DFT results

With PET-MAD-S 1.6 (machine-learned potential), we obtain for TaNb2Ge6 (space group C222) a cell volume per atom of 16.1 A^3/atom. Calculations on the (001) surface of rocksalt GaN (space group Fm-3m) (10.6-Å-thick slab) with PBEsol+D3 yield a calculated VBM–CBM gap of 0.00 eV. Measurements on bulk GaN (wurtzite, P63mc) find a band gap of 3.4 eV (optical). With r2SCAN+D3(BJ), we obtain for the (100) surface of KLaHf2O6 (space group I-42m) (11.4-Å-thick slab) an E_vac − E_CBM of 1.89 eV. With HSE, we obtain for a neutral Al-site vacancy (VAl) (site 2 of 2) in GaAl2N3 (space group P63mc) (48 atoms per supercell) (remark: doubtful) a calculated widest band gap in the vicinity of the Fermi level of 1.130 eV. As measured, GaAl2N3 (alloy, P63mc) has a band gap of 4.87 eV (film, optical transmittance and reflectance). With GGA-PBEsol, we obtain for cubic LaH3 a calculated VBM–CBM gap of 0.00 eV. As measured, it has an optical gap of 1.87 eV. With GGA-PBE, we obtain for the (110) surface of B2 TiRu (space group Pm-3m) (4.4 Å film) a DOS within ~0.2 eV of EF of 0.774 states/eV per atom. Calculations on In2Ga3As5 (space group R3m) with PET-OMAD-S (machine-learned potential) yield a formation energy of -0.24 eV atom⁻¹. With HSE06@PBE, we obtain for the (11-20) surface of NaSbSeTe (space group R3m) (6.3 Å film) an E_vac − E_CBM of 3.77 eV. Calculations on the (001) surface of W2MoSi4Ge2 (space group C2) (13.4-Å-thick slab) with GGA-PBEsol yield a calculated VBM–CBM gap of 0.00 eV. Calculations on an atomically thin sheet of MoSeS (space group P-3m1) (4L) with HSE06@PBE yield a valence band maximum below the vacuum level of 5.50 eV. Calculations on Ge replacing Sb (GeSb) in AlSb (1/16 substitution) with LAK (remark: doubtful: it includes the strain energy of another functional's geometry) yield a substitution energy E_sub of 1.11 eV. With HSE, we obtain for the (11-20) surface of Al2CTe (space group R3m) (3.6 Å film) a calculated smallest valence-to-conduction band gap at the same k-point of 2.379 eV.